Simulation summary

Within r2SCAN, Ta2O5 (space group Pnma) (on the lattice of V2O5) is found to have a 50th-percentile optical transition energy of 8.698 eV.
Within SevenNet-l3i5 (machine-learned potential), Nb3C2 (space group Cmcm) is found to have a formation energy from the elements of -0.39 eV atom⁻¹.
Within HSE06, Sn3SiO8 (space group I-42m) (on the lattice of Zr3SiO8) is found to have a theoretical bandgap of 2.84 eV.
Within OFR2, Ti3C2As (space group P63/mmc) is found to have a N(E) within ~0.4 eV of E_F of 0.432 states/eV per atom.
Within HSE06+D3, Cl (elemental chlorine) (space group Pbca) (pressure: 4 GPa) is found to have a volume per atom of 23.1 Å^3/atom. In experiments on Cl (Cmce) at ambient pressure, the volume is 27.53 Å³/atom (22 K, diffraction).
ordered SnS0.5Se0.125Te0.375 (space group C2/m) (-2% [001] uniaxial strain) was studied in PBEsol, where its theoretical bandgap equals 0.00 eV.
Within HISS, NiRh7Pd2 (space group C2) ((001)-plane biaxial strain: +1.6%) is found to have a total magnetic moment per atom of 1.19 μ_B/atom.
Within GW (G₀W₀@PBE), C14H10Br2 (space group P21/c) is found to have a theoretical bandgap of 5.77 eV.
Within GAM, SnBi2Se2Te2 (space group Imm2) (remark: doubtful: it includes the strain energy of another functional's geometry) is found to have a formation energy from the elements of -0.10 eV atom⁻¹.
Within rVV10, FeBr3 (space group R-3) (at 1 GPa) is found to have a volume per atom of 25.9 Å^3/atom.
LiAuAl2Se4 (space group I-42m) was studied in LDA (remark: doubtful), where its harmonic mean of the directional hole effective masses equals 0.825 m_e.
Ba3SiAlSn2 (space group Imm2) was studied in r2SCAN+D3(BJ)-ATM+SOC, where its volume per atom equals 34.1 Å^3/atom.
Within PBEsol, CsZn4N2As (space group P4/mmm) is found to have a compression modulus of 58 GPa.
Within HSE06+D3(BJ), α-oxygen (O) (C2/m symmetry prior to optimization) is found to have a volume per atom of 18.7 Å^3/atom.
Within MACE-MPA-0 (machine-learned potential), DyCuNiGe2 (space group I-4m2) (-3% [100] uniaxial strain) is found to have an elastic strain energy of 5.814 meV/atom and a stress along the uniaxial loading direction (positive for tension) of -3.657 GPa.
Mg3Hg2SeTe4 (space group R3m) (-1% biaxial strain in the (0001) plane) was studied in r2SCAN, where its volume per atom equals 32.6 Å^3/atom.
Within HISS, ordered Ga0.5In0.5As0.75Sb0.25 (space group P3m1) (remark: without LO-TO splitting) is found to have an ω_max(Γ) of 265 cm^-1.
Within PBEsol, GaSiO3 (space group P-31m) is found to have an effective mass of electrons of 0.39 m_e.
Within PBEsol, SrMgZn2Ga2 (space group P-3m1) is found to have a volume per atom of 20.3 Å^3/atom.
Within PBEsol, Sc6Bi4SeS (space group C2) is found to have a N(E) within ~0.4 eV of E_F of 0.471 states/eV per atom.
ordered Cd0.25Hg0.75S0.5Te0.5 (space group R3m) (-2% [1-100] uniaxial strain) was studied in MS-PBEl, where its volume per atom equals 30.7 Å^3/atom.
ordered SrNiSn0.5Si1.5 (space group Cm) (+1.5% [100] uniaxial strain) was studied in HSE06, where its N(E) within ~0.4 eV of E_F equals 0.324 states/eV per atom, its elastic strain energy equals 1.558 meV/atom and its stress along the uniaxial loading direction (positive for tension) equals 1.653 GPa.
ScCd2Zn (space group Fm-3m) was studied in PBEsol, where its elastic stiffness constant C44 equals 47.56 GPa, its ν (Hill average) equals 0.348, its polycrystalline longitudinal elastic wave velocity v_l equals 3.913 km/s, its aggregate shear-wave velocity V_S equals 1.889 km/s and its elastic-constant Debye temperature T_D equals 238.2 K.
AlPO4 (aluminum orthophosphate) (space group P21) was studied in LDA, where its formation energy from the elements equals -2.85 eV atom⁻¹. As measured, AlPO4 (phase not stated) has a formation enthalpy of -1733 kJ/mol (298 K).